Computed values

Hf(CN2)2 (C2/c) by r²SCAN => low-frequency dielectric constant 11.2
Na2Te4O11 (Imm2) by r²SCAN => low-frequency dielectric constant 15.6
BaSrNCl (P21/m, No. 11) by r2SCAN+rVV10 => low-frequency dielectric constant 19.0
Rb2CdSiTe4 (I-42m, No. 121) by r2SCAN+rVV10 => low-frequency dielectric constant 8.6
NaLi(NO3)2 (R-3, No. 148) by r²SCAN => low-frequency dielectric constant 5.9
TlSbO3 (P-31c, No. 163) by r²SCAN => low-frequency dielectric constant 9.6
CsHfF5 (P4/mmm, No. 123) by r²SCAN => low-frequency dielectric constant 6.5
SrHgO2 (R-3m, No. 166) by HSE => low-frequency dielectric constant 6.8
HgZn(SCN)4 (I-4, No. 82) by r²SCAN => low-frequency dielectric constant 5.4
KIO3 (Pna21, No. 33) by r²SCAN => low-frequency dielectric constant 7.3; vs expt.: KIO3 (P1): static permittivity = 10 (293 K, at 100 kHz)
Na2BeB2O5 (C2, No. 5) by r²SCAN => low-frequency dielectric constant 6.1
PbAl2O4 (Ama2, No. 40) by r²SCAN => low-frequency dielectric constant 15.6
Fr2NaYF6 (Fm-3m, No. 225) by HSE => low-frequency dielectric constant 8.8
Pr2Ta2O7Cl2 (C2/m, No. 12) by r²SCAN => low-frequency dielectric constant 25.1
TaO(PO4) (P4/n, No. 85) by r²SCAN => low-frequency dielectric constant 11.5
TaWO5(ClO2) (P-1, No. 2) by r2SCAN+rVV10 => low-frequency dielectric constant 28.2
LuMoN3 (Pna21, No. 33) by r2SCAN+rVV10 => low-frequency dielectric constant 41.5
Ba2BN2Cl (R-3m) by r2SCAN+rVV10 => low-frequency dielectric constant 8.3
beta-HfNCl by r2SCAN+rVV10 => low-frequency dielectric constant 10.4
CsAuP (C2/m, No. 12) by r2SCAN+rVV10 => low-frequency dielectric constant 10.8
MoO3 (Pm, No. 6) by r2SCAN+rVV10 => low-frequency dielectric constant 21.0; vs expt.: MoO3 (Pnma): static permittivity = 18 (298 K, at 1-40 kHz)
Li2PbO3 (C2/c, No. 15) by r²SCAN => low-frequency dielectric constant 27.6
Ba3CaLa8Se16 (P-4, No. 81) by r2SCAN+rVV10 => low-frequency dielectric constant 20.0
CaHg2B6O12 (P-1, No. 2) by HSE => low-frequency dielectric constant 5.7
GaPO4 (I-4) by r2SCAN+rVV10 => low-frequency dielectric constant 4.5; vs expt.: GaPO4 (P3121): static permittivity = 6.1 (along a, constant stress)
NaTlAl2Se4 (I422) by r2SCAN+rVV10 => low-frequency dielectric constant 17.5
TlNi2S3 (P-3m1, No. 164) by r2SCAN+rVV10 => low-frequency dielectric constant 30.5
RbBiNb2O7 (Pmc21) by HSE => low-frequency dielectric constant 25.7
Y2SiO4(CN2) (P-1, No. 2) by r2SCAN+rVV10 => low-frequency dielectric constant 12.3
cubic Sc2O3 (Ia-3, No. 206) by r²SCAN => low-frequency dielectric constant 15.6; vs expt.: static permittivity = 14
BiRhS (P213) by r²SCAN => low-frequency dielectric constant 32.3
Tl2C2O4 (P21/c, No. 14) by r2SCAN+rVV10 => low-frequency dielectric constant 12.9